DFT results

Within PET-MAD-S 1.6 (machine-learned potential), tetragonal F4 Nb1 Rb2 (I4/mmm) (remark: without LO-TO splitting) is found to have a highest zone-center phonon frequency of 519 cm⁻¹.
Within PET-MAD-S 1.6 (machine-learned potential), In2SnBi2 (C2/m) (-1% biaxial strain in the (100) plane) (remark: doubtful: it relaxed to a cell whose proportions differ from the given one's by over 8%; without LO-TO splitting) is found to have a highest zone-center phonon frequency of 140 cm⁻¹.
YPdZnGe2 (I-4m2) was studied in DFT-PBEsol (remark: without LO-TO splitting), where its highest zone-center phonon frequency equals 280 cm⁻¹.
orthorhombic Au2 Ca1 Sr1 Zn1 (Imm2) (uniaxial strain ∥ [001]: +1%) was studied in DFT-PBEsol (remark: without LO-TO splitting), where its highest zone-center phonon frequency equals 163 cm⁻¹.
rhombohedral TeO3 (tellurium(VI) oxide) (R-3c) (uniaxial strain ∥ [0001]: +2%) was studied in DFT-PBEsol (remark: without LO-TO splitting), where its highest zone-center phonon frequency equals 775 cm⁻¹.
Within DFT-PBEsol, cubic Co4 Nb1 Ni1 (F-43m) (remark: without LO-TO splitting) is found to have a highest zone-center phonon frequency of 420 cm⁻¹.
When unstrained CaMoO4 (I41/a) is measured, the highest zone-centre phonon is 877 cm⁻¹ (Raman spectroscopy). Within DFT-PBEsol, powellite (calcium molybdenum oxide) (under biaxial strain of -2% in the (001) plane) (remark: without LO-TO splitting) is found to have a highest zone-center phonon frequency of 888 cm⁻¹.
RbCN (Pmmn) was studied in DFT-PBEsol (remark: without LO-TO splitting), where its highest zone-center phonon frequency equals 2092 cm⁻¹.
AlB2-type BaGa2 (P6/mmm) was studied in DFT-r2SCAN (remark: without LO-TO splitting), where its highest zone-center phonon frequency equals 192 cm⁻¹.
Within DFT-PBEsol, monoclinic F2 K3 N4 Na1 (Cm) (remark: without LO-TO splitting) is found to have a highest zone-center phonon frequency of 1900 cm⁻¹.
Within DFT-PBEsol, rhombohedral Au1 Br1 O2 Sr2 (R-3m) (constrained to the Sr2AgO2Br lattice) (remark: without LO-TO splitting) is found to have a highest zone-center phonon frequency of 591 cm⁻¹.
Al4P3As (I-42m) was studied in PET-OMat-S (machine-learned potential) (remark: without LO-TO splitting), where its highest zone-center phonon frequency equals 421 cm⁻¹.
Within PET-OMat-S (machine-learned potential), monoclinic S1 Sc2 Se3 Y2 (Pm) (-3% (001) biaxial strain, out-of-plane dimension fixed) (remark: without LO-TO splitting) is found to have a highest zone-center phonon frequency of 344 cm⁻¹.
Sc3SbBi2 (P-3m1) was studied in MACE-MPA-0 (machine-learned potential) (remark: without LO-TO splitting), where its highest zone-center phonon frequency equals 208 cm⁻¹.
Within DFT-PBEsol, tetragonal Al4 Ir5 Mo2 Ru1 (I4/mmm) (uniaxial strain ∥ [100]: +1.6%) (remark: without LO-TO splitting) is found to have a highest zone-center phonon frequency of 390 cm⁻¹.
Within DFT-PBEsol, tetragonal Au3 Ga2 Zn1 (P4/mmm) (remark: without LO-TO splitting) is found to have a highest zone-center phonon frequency of 159 cm⁻¹.
Within PET-MAD-S 1.6+D3(BJ) (machine-learned potential), hexagonal Al3 In1 S4 (P63mc) (remark: without LO-TO splitting) is found to have a highest zone-center phonon frequency of 461 cm⁻¹.
As measured, unstrained BN (F-43m) has a highest zone-centre phonon of 1054 cm⁻¹. BN (F-43m) (+0.75% shear strain between [110] and [001]) was studied in DFT-PBEsol (remark: without LO-TO splitting), where its highest zone-center phonon frequency equals 1057 cm⁻¹.
Within DFT-PBEsol, CrCo2Al (Fm-3m) (remark: without LO-TO splitting) is found to have a highest zone-center phonon frequency of 362 cm⁻¹.
tetragonal Ge1 N2 Na2 (I4/mmm) was studied in SOGGA (remark: without LO-TO splitting), where its highest zone-center phonon frequency equals 955 cm⁻¹.
hexagonal Cu5Si (pentacopper silicide) (P-62m) was studied in PET-OMat-S (machine-learned potential) (remark: without LO-TO splitting), where its highest zone-center phonon frequency equals 280 cm⁻¹.
Within DFT (LDA), cubic Br1 Cs3 O4 S1 (P-43m) (remark: without LO-TO splitting) is found to have a highest zone-center phonon frequency of 1011 cm⁻¹.
Within PET-MAD-S 1.6 (machine-learned potential), monoclinic N1 O1 V1 (P21/c) (remark: without LO-TO splitting) is found to have a highest zone-center phonon frequency of 776 cm⁻¹.
LaAgCu4 (F-43m) was studied in DFT-HSE06 (remark: without LO-TO splitting), where its highest zone-center phonon frequency equals 223 cm⁻¹.